G₀W₀@r2SCAN run on SnGeS3 [P2_1/c, no. 14], geometry optimized at the r²SCAN+rVV10 level finished: computed band gap Eg = 2.56 eV; vs observed: band gap = 2.23 eV